With vdW-DF-cx, we obtain for SrZnO₂ (space group P3₁21) a calculated electronic band gap of 2.42 eV. As measured, SrZnO2 (Pnma) has a band gap of 3.95 eV (nanostructure, optical absorption edge).